formula  space group  system  theory  V/N [A^3/atom]  observed
AlAsGaN  P3m1  -  PBEsol  16  -
potassium disilicate  I41/a  -2% (110) biaxial strain  PET-OMAD-S (machine-learned potential)  16  unstrained K2Si2O5 (Cc): volume 15.15 Å³/atom (150 K, diffraction)